Simulation summary

TiAl2Si in I4/mmm by r²SCAN → highest Γ-point phonon frequency without LO–TO splitting 396 1/cm, frequency of the lowest-lying optical mode 198 1/cm, root mean square phonon frequency ω_rms 267 1/cm
trigonal Li7Ge2 in P-3m1, trigonal by r²SCAN → highest Γ-point phonon frequency without LO–TO splitting 403 1/cm, frequency of the lowest-lying optical mode 86 1/cm, root mean square phonon frequency ω_rms 290 1/cm
BaAuIn3 in I4mm by r²SCAN → highest Γ-point phonon frequency without LO–TO splitting 148 1/cm, frequency of the lowest-lying optical mode 46 1/cm, vibrational frequency of barium moving in phase with its own copies 76 1/cm
Mg2Si in Fm-3m by r²SCAN → highest Γ-point phonon frequency without LO–TO splitting 283 1/cm, wavenumber of the most intense infrared absorption band 283 1/cm, relative contribution of the strongest band to the total infrared intensity 100 %, IIR of the most intense line 2128 km/mol per formula unit, total IR intensity per unit volume 33.39 km/mol per Å³ [measured: highest zone-centre phonon 267 cm⁻¹ (at 300 K)]
clinocervantite (SbO2) by r²SCAN → highest Γ-point phonon frequency without LO–TO splitting 801 1/cm, Raman shift of the strongest line from 120 to 400 cm⁻¹ 210 1/cm, Raman efficiency of the most intense line between 120 and 400 cm⁻¹ 663.6 10⁻⁹ per cm and steradian, combined scattering efficiency of all Raman peaks from 120 to 400 cm⁻¹ (longitudinal optical phonons omitted) 1174.4 10⁻⁹ per cm and steradian, fraction of the full spectrum's integrated Raman intensity due to the strongest line from 120 to 400 cm⁻¹ 45 %
monoclinic KLuZrSe4 in P2/m, monoclinic by r²SCAN → highest Γ-point phonon frequency without LO–TO splitting 227 1/cm
monoclinic BiAlCl6 in P21/c, monoclinic by r²SCAN+rVV10 → highest Γ-point phonon frequency without LO–TO splitting 533 1/cm, Raman shift of the strongest line from 120 to 400 cm⁻¹ 331 1/cm, Raman efficiency of the most intense line between 120 and 400 cm⁻¹ 234.7 10⁻⁹ per cm and steradian, combined scattering efficiency of all Raman peaks from 120 to 400 cm⁻¹ (longitudinal optical phonons omitted) 510.8 10⁻⁹ per cm and steradian, fraction of the full spectrum's integrated Raman intensity due to the strongest line from 120 to 400 cm⁻¹ 27 %
tetragonal K2BrClF2 in I4mm, tetragonal by r²SCAN+rVV10 → highest Γ-point phonon frequency without LO–TO splitting 345 1/cm, Raman shift of the strongest line from 120 to 400 cm⁻¹ 345 1/cm, Raman efficiency of the most intense line between 120 and 400 cm⁻¹ 741.8 10⁻⁹ per cm and steradian, combined scattering efficiency of all Raman peaks from 120 to 400 cm⁻¹ (longitudinal optical phonons omitted) 1036.4 10⁻⁹ per cm and steradian, fraction of the full spectrum's integrated Raman intensity due to the strongest line from 120 to 400 cm⁻¹ 61 %
tetragonal LiBI4 in I-4, tetragonal by r²SCAN+rVV10 → highest Γ-point phonon frequency without LO–TO splitting 506 1/cm, Raman shift of the strongest line from 120 to 400 cm⁻¹ 167 1/cm, Raman efficiency of the most intense line between 120 and 400 cm⁻¹ 457.4 10⁻⁹ per cm and steradian, combined scattering efficiency of all Raman peaks from 120 to 400 cm⁻¹ (longitudinal optical phonons omitted) 473.5 10⁻⁹ per cm and steradian, fraction of the full spectrum's integrated Raman intensity due to the strongest line from 120 to 400 cm⁻¹ 37 %
K2NaGaH6 in Fm-3m by r²SCAN → highest Γ-point phonon frequency without LO–TO splitting 1551 1/cm, wavenumber of the most intense infrared absorption band 650 1/cm, relative contribution of the strongest band to the total infrared intensity 73 %, IIR of the most intense line 12223 km/mol per formula unit, total IR intensity per unit volume 128.07 km/mol per Å³
Li2CaNiH4 in I-42m by r²SCAN → highest Γ-point phonon frequency without LO–TO splitting 1604 1/cm, wavenumber of the most intense infrared absorption band 1591 1/cm, relative contribution of the strongest band to the total infrared intensity 23 %, IIR of the most intense line 859 km/mol per formula unit, total IR intensity per unit volume 48.79 km/mol per Å³
Cs2KCoH6 in Fm-3m by r²SCAN → highest Γ-point phonon frequency without LO–TO splitting 1704 1/cm, wavenumber of the most intense infrared absorption band 1419 1/cm, relative contribution of the strongest band to the total infrared intensity 93 %, IIR of the most intense line 9592 km/mol per formula unit, total IR intensity per unit volume 63.81 km/mol per Å³
orthorhombic CsGaCl4 in Pnma, orthorhombic by r²SCAN+rVV10 → highest Γ-point phonon frequency without LO–TO splitting 398 1/cm, Raman shift of the strongest line from 120 to 400 cm⁻¹ 350 1/cm, Raman efficiency of the most intense line between 120 and 400 cm⁻¹ 129.8 10⁻⁹ per cm and steradian, combined scattering efficiency of all Raman peaks from 120 to 400 cm⁻¹ (longitudinal optical phonons omitted) 290.6 10⁻⁹ per cm and steradian, fraction of the full spectrum's integrated Raman intensity due to the strongest line from 120 to 400 cm⁻¹ 38 %
SnGeCl2F2 in Pc by r²SCAN+rVV10 → highest Γ-point phonon frequency without LO–TO splitting 438 1/cm, Raman shift of the strongest line from 120 to 400 cm⁻¹ 240 1/cm, Raman efficiency of the most intense line between 120 and 400 cm⁻¹ 208.5 10⁻⁹ per cm and steradian, combined scattering efficiency of all Raman peaks from 120 to 400 cm⁻¹ (longitudinal optical phonons omitted) 913.4 10⁻⁹ per cm and steradian, fraction of the full spectrum's integrated Raman intensity due to the strongest line from 120 to 400 cm⁻¹ 15 %
monoclinic HgCl2·H2O in P21, monoclinic by r²SCAN+rVV10 → highest Γ-point phonon frequency without LO–TO splitting 3697 1/cm, Raman shift of the strongest line from 120 to 400 cm⁻¹ 315 1/cm, Raman efficiency of the most intense line between 120 and 400 cm⁻¹ 559.3 10⁻⁹ per cm and steradian, combined scattering efficiency of all Raman peaks from 120 to 400 cm⁻¹ (longitudinal optical phonons omitted) 732.3 10⁻⁹ per cm and steradian, fraction of the full spectrum's integrated Raman intensity due to the strongest line from 120 to 400 cm⁻¹ 31 %
monoclinic K2TeCl6 in P21/c, monoclinic by r²SCAN+rVV10 → highest Γ-point phonon frequency without LO–TO splitting 284 1/cm, Raman shift of the strongest line from 120 to 400 cm⁻¹ 284 1/cm, Raman efficiency of the most intense line between 120 and 400 cm⁻¹ 639.7 10⁻⁹ per cm and steradian, combined scattering efficiency of all Raman peaks from 120 to 400 cm⁻¹ (longitudinal optical phonons omitted) 1719.1 10⁻⁹ per cm and steradian, fraction of the full spectrum's integrated Raman intensity due to the strongest line from 120 to 400 cm⁻¹ 33 % [measured: K2TeCl6 (phase not stated): highest zone-centre phonon 301 cm⁻¹ (Raman-active A1g Te-Cl stretch, IR and Raman)]
monoclinic AlSnF5 in C2/c, monoclinic by r²SCAN → highest Γ-point phonon frequency without LO–TO splitting 619 1/cm
tetragonal NaBrF4 in I4/mcm, tetragonal by r²SCAN → highest Γ-point phonon frequency without LO–TO splitting 515 1/cm, Raman shift of the strongest line from 120 to 400 cm⁻¹ 125 1/cm, Raman efficiency of the most intense line between 120 and 400 cm⁻¹ 93.2 10⁻⁹ per cm and steradian, combined scattering efficiency of all Raman peaks from 120 to 400 cm⁻¹ (longitudinal optical phonons omitted) 155.5 10⁻⁹ per cm and steradian, fraction of the full spectrum's integrated Raman intensity due to the strongest line from 120 to 400 cm⁻¹ 13 %
SnPO3F in P21/c by r²SCAN+rVV10 → highest Γ-point phonon frequency without LO–TO splitting 1187 1/cm, Raman shift of the strongest line from 120 to 400 cm⁻¹ 247 1/cm, Raman efficiency of the most intense line between 120 and 400 cm⁻¹ 109.6 10⁻⁹ per cm and steradian, combined scattering efficiency of all Raman peaks from 120 to 400 cm⁻¹ (longitudinal optical phonons omitted) 187.9 10⁻⁹ per cm and steradian, fraction of the full spectrum's integrated Raman intensity due to the strongest line from 120 to 400 cm⁻¹ 27 %
cubic NaB6 in Pm-3m, cubic by r²SCAN → highest Γ-point phonon frequency without LO–TO splitting 1316 1/cm, frequency of the lowest-lying optical mode 140 1/cm, root mean square phonon frequency ω_rms 666 1/cm
rhombohedral Li4Al2Si in R-3m, rhombohedral by r²SCAN → highest Γ-point phonon frequency without LO–TO splitting 422 1/cm, frequency of the lowest-lying optical mode 79 1/cm, root mean square phonon frequency ω_rms 291 1/cm
tetragonal CaAg2As2 in I4/mmm, tetragonal by r²SCAN → highest Γ-point phonon frequency without LO–TO splitting 213 1/cm, frequency of the lowest-lying optical mode 37 1/cm, vibrational frequency of calcium moving in phase with its own copies 113 1/cm
LaRu3Si2 in P6/mmm by r²SCAN → highest Γ-point phonon frequency without LO–TO splitting 444 1/cm, frequency of the lowest-lying optical mode 65 1/cm, vibrational frequency of lanthanum moving in phase with its own copies 78 1/cm
tetragonal TlBCl4 in I41/a, tetragonal by r²SCAN → highest Γ-point phonon frequency without LO–TO splitting 670 1/cm
PdCu3H in Pm-3m by r²SCAN → highest Γ-point phonon frequency without LO–TO splitting 533 1/cm, frequency of the lowest-lying optical mode 137 1/cm, vibrational frequency of hydrogen moving in phase with its own copies 528 1/cm
trigonal Zr(SeO3)2 in P-3, trigonal by r²SCAN → highest Γ-point phonon frequency without LO–TO splitting 943 1/cm, Raman shift of the strongest line from 700 to 1400 cm⁻¹ 714 1/cm, Raman efficiency of the most intense line between 700 and 1400 cm⁻¹ 623.3 10⁻⁹ per cm and steradian, combined scattering efficiency of all Raman peaks from 700 to 1400 cm⁻¹ (longitudinal optical phonons omitted) 736.4 10⁻⁹ per cm and steradian, fraction of the full spectrum's integrated Raman intensity due to the strongest line from 700 to 1400 cm⁻¹ 41 %
triclinic MgMoO4·H2O in P-1, triclinic by r²SCAN → highest Γ-point phonon frequency without LO–TO splitting 3652 1/cm, Raman shift of the strongest line from 700 to 1400 cm⁻¹ 973 1/cm, Raman efficiency of the most intense line between 700 and 1400 cm⁻¹ 116.8 10⁻⁹ per cm and steradian, combined scattering efficiency of all Raman peaks from 700 to 1400 cm⁻¹ (longitudinal optical phonons omitted) 195.4 10⁻⁹ per cm and steradian, fraction of the full spectrum's integrated Raman intensity due to the strongest line from 700 to 1400 cm⁻¹ 22 %
trigonal Cs2LiRhF6 in P-3m1, trigonal by r²SCAN+rVV10 → highest Γ-point phonon frequency without LO–TO splitting 562 1/cm, Raman shift of the most intense peak 526 1/cm, Raman scattering efficiency of the strongest peak above 50 cm⁻¹ 71.7 10⁻⁹ per cm and steradian, Raman efficiency summed over all non-longitudinal modes above 50 cm⁻¹ 173.3 10⁻⁹ per cm and steradian, integrated intensity of the strongest Raman peak relative to the total above 50 cm⁻¹ (LO modes excluded) 41 %
LaScZn2 in P4/mmm by r²SCAN → highest Γ-point phonon frequency without LO–TO splitting 195 1/cm, frequency of the lowest-lying optical mode 88 1/cm, vibrational frequency of lanthanum moving in phase with its own copies 75 1/cm
triclinic Re2Sb4O13 in P-1, triclinic by r²SCAN+rVV10 → highest Γ-point phonon frequency without LO–TO splitting 1002 1/cm, Raman efficiency of the most intense line between 700 and 1400 cm⁻¹ 594.5 10⁻⁹ per cm and steradian, combined scattering efficiency of all Raman peaks from 700 to 1400 cm⁻¹ (longitudinal optical phonons omitted) 847.2 10⁻⁹ per cm and steradian, fraction of the full spectrum's integrated Raman intensity due to the strongest line from 700 to 1400 cm⁻¹ 23 %
rhombohedral PtSe2 in R-3m, rhombohedral by r²SCAN+D4 → highest Γ-point phonon frequency without LO–TO splitting 230 1/cm
tetragonal K2CoH5 in P4/mmm, tetragonal by r²SCAN → highest Γ-point phonon frequency without LO–TO splitting 1785 1/cm, wavenumber of the most intense infrared absorption band 1063 1/cm, relative contribution of the strongest band to the total infrared intensity 58 %, IIR of the most intense line 6892 km/mol per formula unit, total IR intensity per unit volume 106.19 km/mol per Å³